{"compound": "Nb₂O₅", "space_group": "No. 59", "method": "r2SCAN", "calculated lowest direct band-gap energy E_dir [eV]": 3.222, "expt.": "Nb2O5 (orthorhombic T-phase, Pbam): band gap = 3.42 eV (powder, UV-vis spectroscopy)"}
{"compound": "O₆Pb₂SnZr", "space_group": "No. 107", "system": "-0.5% biaxial strain in the (001) plane", "method": "r²SCAN+rVV10", "calculated lowest direct band-gap energy E_dir [eV]": 3.119}
{"compound": "NaTaN2", "space_group": "R-3m", "system": "+4.5% biaxial strain in the (0001) plane, other dimensions held", "method": "HSE06@PBE", "calculated lowest direct band-gap energy E_dir [eV]": 2.976}
{"compound": "HfS₄Sn", "space_group": "No. 156", "method": "GW (G0W0@PBE)", "calculated lowest direct band-gap energy E_dir [eV]": 2.659}
{"compound": "OSn", "system": "freestanding sheet, +1% biaxial strain in its plane", "method": "r2SCAN", "calculated lowest direct band-gap energy E_dir [eV]": 3.253}
{"compound": "HfZr2TiO8", "space_group": "C222", "system": "+3% biaxial strain in the (001) plane", "method": "PBEsol", "calculated lowest direct band-gap energy E_dir [eV]": 3.048}
{"compound": "ordered Hf₀.₅Zr₀.₅O₂", "space_group": "No. 59", "system": "+6.75% shear strain between [100] and [001]", "method": "vdW-DF2", "calculated lowest direct band-gap energy E_dir [eV]": 4.286}
{"compound": "ordered Ge₀.₂₅Si₀.₇₅O₂", "space_group": "No. 12", "method": "HSE06", "calculated lowest direct band-gap energy E_dir [eV]": 5.815}
{"compound": "GaSe", "space_group": "No. 187", "method": "HSE06@PBE", "calculated lowest direct band-gap energy E_dir [eV]": 1.525, "expt.": "smallest direct gap = 2.13 eV (ε, single crystal, 4.2 K, magneto-optical absorption)"}
{"compound": "GeSb₂Te₇Y₂", "space_group": "No. 156", "system": "+1.5% biaxial strain in the (0001) plane", "method": "GLLB-SC", "calculated lowest direct band-gap energy E_dir [eV]": 0.904}
{"compound": "Mo₂S₃Se₅W₂", "space_group": "No. 6", "system": "-2.4% biaxial strain in the (001) plane", "method": "HSE06@PBE", "calculated lowest direct band-gap energy E_dir [eV]": 1.418}
{"compound": "GaIn₃SSe₃", "system": "freestanding sheet, -2.4% biaxial strain in its plane", "method": "HSE06@PBE", "calculated lowest direct band-gap energy E_dir [eV]": 2.789}
{"compound": "O₃ScY", "space_group": "No. 161", "system": "-1.5% uniaxial strain along [0001]", "method": "WC", "calculated lowest direct band-gap energy E_dir [eV]": 4.372}
{"compound": "HfO₄Sn", "space_group": "No. 115", "method": "HSE06@PBE", "calculated lowest direct band-gap energy E_dir [eV]": 3.393}
{"compound": "anhydrite (CaO₄S)", "method": "r2SCAN", "calculated lowest direct band-gap energy E_dir [eV]": 7.408}
{"compound": "ordered Si₀.₅Ge₀.₅", "space_group": "No. 156", "method": "r2SCAN", "calculated lowest direct band-gap energy E_dir [eV]": 0.828}
{"compound": "Al₆AsP₅", "space_group": "No. 8", "system": "on the lattice of Ga6P5As", "method": "HSEsol", "calculated lowest direct band-gap energy E_dir [eV]": 2.486}
{"compound": "Br₂Na₂OTl₂", "space_group": "No. 139", "method": "r²SCAN+D4", "calculated lowest direct band-gap energy E_dir [eV]": 1.001}
{"compound": "wurtzite InP", "space_group": "No. 186", "system": "-1% uniaxial strain along [0001]", "method": "GW (G0W0@PBE)", "calculated lowest direct band-gap energy E_dir [eV]": 1.218, "expt.": "InP (P63mc): band gap = 1.42 eV (nanostructure, 300 K, photoluminescence)"}
{"compound": "F₂HIn", "space_group": "No. 123", "method": "PBE", "calculated lowest direct band-gap energy E_dir [eV]": 1.992}
{"compound": "Pb₂Se₄Si", "space_group": "No. 14", "system": "+3% uniaxial strain along [001]", "method": "HSE06@PBE", "calculated lowest direct band-gap energy E_dir [eV]": 2.267}
{"compound": "HfSe₂SnTe₂", "space_group": "No. 5", "system": "+1.5% uniaxial strain along [100], other dimensions held", "method": "r2SCAN", "calculated lowest direct band-gap energy E_dir [eV]": 0.703}
{"compound": "Hf2TiGeO8", "space_group": "P2", "system": "+1.5% uniaxial strain along [001]", "method": "PBEsol", "calculated lowest direct band-gap energy E_dir [eV]": 3.104}
{"compound": "ordered Ga₀.₄Al₀.₆As", "space_group": "No. 119", "method": "HSEsol", "calculated lowest direct band-gap energy E_dir [eV]": 1.730}